{"formula": "LuOBr (lutetium oxide bromide)", "case": "2D slab, two layers, parallel, Br over Br", "xc": "HSE06+D3", "a [Å]": 3.749, "nearest-neighbor distance averaged over all atoms [Å]": 2.450, "thickness d from the bottommost to the topmost atom [Å]": 17.01, "interlayer separation d (center to center) [Å]": 10.41}
{"formula": "NiPtO4", "sg": "P-3m1, #164", "case": "1 + 1 superlattice", "xc": "HISS+SOC", "calculated band gap E_g [eV]": 2.04}
{"formula": "Ti6AgAu", "sg": "F4_132, #210", "case": "2 + 2 superlattice", "xc": "PBEsol", "E_form [eV/atom]": -0.22}
{"formula": "Mg4RhNi2Ag", "sg": "R-3m", "xc": "r2SCAN", "mean density of states in a window of roughly ±0.4 eV centred on E_F [states/eV per atom]": 0.431}
{"formula": "NbCd3", "sg": "Pm-3m, #221", "xc": "RPA@r2SCAN", "E_form [eV/atom]": 0.06}
{"formula": "ordered Mo1.5W1.5Si", "sg": "R-3, #148", "case": "2 + 2 superlattice", "xc": "vdW-DF3-opt1", "mean density of states in a window of roughly ±0.4 eV centred on E_F [states/eV per atom]": 0.461}
{"formula": "Sr2Ca2NiCo3", "sg": "Pmm2, #25", "case": "1 + 1 superlattice", "xc": "PBEsol+DMFT", "largest long-lived d-shell local moment in the paramagnetic state [μ_B]": 0.816, "largest equal-time local magnetic moment of any d shell [μ_B]": 1.484, "mass enhancement factor": 2.372}
{"formula": "NiPtAl4", "sg": "Pmmn, #59", "case": "2 + 2 superlattice", "xc": "MACE-MPA-0 (machine-learned potential)", "G_VRH [GPa]": 41.09, "VRH Young's modulus [GPa]": 109.5, "Poisson's ratio (Voigt–Reuss–Hill average)": 0.333, "polycrystalline longitudinal sound velocity [km/s]": 5.176, "aggregate shear-wave velocity V_S [km/s]": 2.593, "Debye temperature from elastic constants [K]": 341.0}
{"formula": "Zr2CoNiGe2", "sg": "Pmc21", "case": "1 + 1 superlattice", "xc": "optB88-vdW", "mean density of states in a window of roughly ±0.4 eV centred on E_F [states/eV per atom]": 0.690}
{"formula": "BeCu2SiSe2S2", "sg": "Amm2, #38", "case": "3 + 3 superlattice", "xc": "r2SCAN", "remark": "doubtful: the cells may differ in a second way, such as a distortion that only some of them made, so their differences needn't come from the stated change", "average distance from Se to its 4 nearest neighbors [Å]": 2.337, "average distance from S to its 4 nearest neighbors [Å]": 2.234}
{"formula": "FeCoNi2", "sg": "P4/mmm", "xc": "WC", "mean density of states in a window of roughly ±0.4 eV centred on E_F [states/eV per atom]": 0.844, "DOS spin polarization near E_F [%]": -41.26, "largest single-site spin moment (m_max) [μ_B]": 2.708}
{"formula": "full-Heusler MnCo2Ge", "observed": "formation enthalpy -126.4 kJ/mol (powder, 298 K, high-temperature direct synthesis calorimetry)", "xc": "LDA", "E_form [eV/atom]": -0.22}
{"formula": "Rh3Fe", "sg": "P6_3/mmc, #194", "xc": "PBEsol+DMFT", "calculated band gap E_g [eV]": 0.00}
{"formula": "Ag2SnAsP", "sg": "P2/c, #13", "case": "2 + 2 superlattice", "xc": "PBEsol", "calculated band gap E_g [eV]": 0.00}
{"formula": "AgHgAlGaO4", "sg": "P-6m2, #187", "case": "2 + 2 superlattice", "xc": "rSCAN", "remark": "doubtful: it includes the strain energy of another functional's geometry", "E_form [eV/atom]": -1.76}
{"formula": "NdSeF", "sg": "P4/nmm, #129", "xc": "HSE06", "magnetic moment per atom [μB/atom]": 1.00}
{"formula": "CoNiFeCu", "sg": "Pmn21", "case": "2 + 2 superlattice", "xc": "r2SCAN", "magnetic moment per atom [μB/atom]": 1.31}
{"formula": "TaCo3", "sg": "I4/mmm, #139", "observed": "TaCo3 (Pm-3m): volume 12.36 Å³/atom (diffraction)", "xc": "EAM (force field)", "volume per atom [Å^3/atom]": 12.4}
{"formula": "Zr2Rh", "sg": "I4/mmm, #139", "xc": "PBEsol", "E_form [eV/atom]": -0.58}
{"formula": "ordered BaZn0.5Hg0.5O2", "sg": "P2_1/m, #11", "case": "2 + 2 superlattice", "xc": "PBEsol", "volume per atom [Å^3/atom]": 22.5}
{"formula": "HfTiFe3As2", "sg": "R3m", "case": "2 + 2 superlattice", "xc": "MACE-MPA-0+D3(BJ) (machine-learned potential)", "volume per atom [Å^3/atom]": 13.4}
{"formula": "Co2ZrSi2", "sg": "I4/mmm, #139", "xc": "r2SCAN", "volume per atom [Å^3/atom]": 13.3}
{"formula": "ordered Ta0.5Nb0.5Mo4", "sg": "P4/n, #85", "case": "2 + 2 superlattice", "xc": "r2SCAN", "volume per atom [Å^3/atom]": 16.1}
{"formula": "wurtzite GaAs", "sg": "P63mc", "observed": "GaAs (phase not stated): hole mass 0.082 m_e (4 K)", "xc": "r2SCAN+rVV10", "hole effective mass (harmonic mean over directions) [m0]": 0.149}
{"formula": "Ti2GaC", "sg": "R3m, #160", "xc": "PBEsol+DMFT", "largest long-lived d-shell local moment in the paramagnetic state [μ_B]": 0.075, "largest equal-time local magnetic moment of any d shell [μ_B]": 1.562, "mass enhancement factor": 1.099}
{"formula": "FeCoRuGe", "sg": "P3m1", "case": "3 + 3 superlattice", "xc": "BLYP", "remark": "doubtful: it includes the strain energy of another functional's geometry", "E_form [eV/atom]": 0.03}
{"formula": "Pb4Cd2Se3S3", "sg": "Pmmm", "case": "1 + 1 superlattice", "xc": "r2SCAN", "calculated band gap E_g [eV]": 0.69}
{"formula": "La2FeRuGe2", "sg": "P-4m2, #115", "case": "1 + 1 superlattice", "xc": "r2SCAN", "E_form [eV/atom]": -0.53}
{"formula": "ordered CaAlGaSn0.5Ge0.5", "sg": "Cmmm, #65", "case": "1 + 1 superlattice", "xc": "PET-OMAD-S (machine-learned potential)", "volume per atom [Å^3/atom]": 20.3}
{"formula": "U2SbAsSe2", "sg": "P-4m2, #115", "case": "1 + 1 superlattice", "xc": "SevenNet-0 (machine-learned potential)", "G_VRH [GPa]": 30.52, "VRH Young's modulus [GPa]": 80.90, "highest zone-center phonon frequency of the computed cell [cm⁻¹]": 154.6, "Poisson's ratio (Voigt–Reuss–Hill average)": 0.325, "polycrystalline longitudinal sound velocity [km/s]": 3.460, "aggregate shear-wave velocity V_S [km/s]": 1.761}
{"formula": "BaCa2SnO", "sg": "P4/mmm", "xc": "r2SCAN", "E_form [eV/atom]": -1.64}
{"formula": "NiAgIn4", "sg": "P4/nbm, #125", "case": "1 + 1 superlattice", "xc": "AM05", "volume per atom [Å^3/atom]": 19.8}